Calculated properties

crystal	symmetry	theory	result	experiment
cubic NiBe2	Fd-3m	DFT-r2SCAN	magnetic moment per atom 0.00 Bohr magnetons per atom	-
tetragonal TlBF4	I4_1/amd	DFT-HSE06	volume per atom 16.2 Å³ per atom	TlBF4 (Pnma): volume = 16.96 Å³/atom (diffraction)